With DFT (PBEsol), we obtain for MnRh2Ti in Fm-3m a magnetic moment of 1.19 μB per atom.
With DFT (PBE), we obtain for LiBaBi in P-62m (remark: without LO-TO splitting) a highest zone-center phonon of 234 cm⁻¹.
Calculations on In3PAs2 in Imm2 with TPSS yield a formation energy of -0.20 eV per atom.
Calculations on RbLuSe2 in R-3m with SevenNet-0 (machine-learned potential) yield a volume of 30.0 Å³ per atom. Measurements on it find a volume of 29.06 Å³/atom (153 K, diffraction).
Calculations on Mn2IrCo in C2/m (biaxially strained by +1% in the (001) plane) with DFT (PBEsol) (remark: not the ground state) yield a volume of 11.4 Å³ per atom.
Calculations on tetragonal lead titanium oxide in P4mm (under uniaxial strain of +2.4% in the [100] direction, other dimensions fixed) with DFT (PBE) yield a calculated band gap of 1.95 eV.
With DFT (LDA), we obtain for hexagonal-diamond Ge in P63/mmc (-1.2% biaxial strain in the (0001) plane) a volume of 21.4 Å³ per atom. In the lab, unstrained Ge (Fd-3m) shows a volume of 22.63 Å³/atom (diffraction).
With MACE-MPA-0 (machine-learned potential), we obtain for BiAlO3 in R3m a formation energy of -2.23 eV per atom.
With DFT (PBEsol), we obtain for Ti2PtNiSi2 in Pmn2_1 (biaxially strained by -0.75% in the (010) plane) a lattice constant a of 3.673 Å, a lattice constant b of 6.236 Å, a lattice constant c of 7.120 Å, a density of 8.262 g/cm³, a mean distance to the nearest neighbour of 2.411 Å and a shortest distance from Ni to its first shell of neighbours of 2.326 Å.
With PET-OMat-S+D3(BJ) (machine-learned potential), we obtain for NaInS2 in R-3m (+2.4% biaxial strain in the (0001) plane) an energy relative to the unstrained cell of 8.803 meV/atom and a mean in-plane stress, positive in tension of 2.785 GPa.
With DFT (PBE), we obtain for magnesium telluride (MgTe) in Fm-3m (pressure: 3 GPa) a volume of 25.2 Å³ per atom. Measurements on MgTe (P63mc) at ambient pressure find a volume of 32.42 Å³/atom (diffraction).
With RPBE, we obtain for tetragonal BaTiO3 in P4mm (-2.4% biaxial strain in the (001) plane) a volume of 14.3 Å³ per atom. Experiment gives unstrained BaTiO3 (P4mm) a volume of 12.81 Å³/atom (298 K, diffraction).
Calculations on a freestanding sheet of Sb3InSe2Te4 (in-plane uniaxial ε = -0.75%, ⊥ shortest lattice translation) with HSE06@PBE yield a calculated band gap of 0.89 eV.
Calculations on CdZn3O4 in Amm2 (biaxially strained by +1% in the (001) plane) with DFT (PBE) yield a volume of 13.5 Å³ per atom.
With DFT (r2SCAN), we obtain for Pd2AuAg in Fm-3m a calculated band gap of 0.00 eV.
Calculations on NiAs-type nickel(II) telluride (under uniaxial strain of -3% in the [0001] direction, other dimensions fixed) with PET-OMat-S (machine-learned potential) yield a lowest optical phonon at the zone centre (negative if imaginary) of 100.8 cm⁻¹.
With Tersoff (force field), we obtain for GeSi9 in I-4m2 a volume of 20.3 Å³ per atom.
With DFT (PBEsol), we obtain for CoPdCu in P-3m1 (+1.5% equibiaxial strain in (0001), other strain components zero) a density of states within about 0.2 eV of the Fermi level of 0.972 states/eV per atom, a spin polarisation near the Fermi level of -64.09 %, a largest spin moment on one atom of 1.885 μB and an energy relative to the unstrained cell of 6.196 meV/atom.
With DFT (PBE), we obtain for CaPbZrHfO6 in I-4 a calculated band gap of 3.38 eV.
With MACE-MPA-0 (machine-learned potential), we obtain for Cu2MnSiTe4 in I-42m (at 4 GPa) a volume of 25.9 Å³ per atom.
Calculations on tantalum(V) oxide (Ta2O5) in I4/mmm with DFT (PBE) yield an electron effective mass of 0.41 electron masses.
With DFT (PBE), we obtain for NiCdCuAl in F-43m a volume of 14.4 Å³ per atom.
Calculations on ZrNbTi2O8 in C222 (biaxially strained by +1.6% in the (010) plane) with DFT (LDA) (remark: doubtful: the average over energy may be far from the value at the Fermi level itself, and can even change the other way) yield a density of states within about 0.4 eV of the Fermi level of 0.355 states/eV per atom.
With DFT (PBEsol), we obtain for HfZr2TiSi4 in Pmm2 (pressure: 6 GPa) a density of states within about 0.2 eV of the Fermi level of 0.414 states/eV per atom.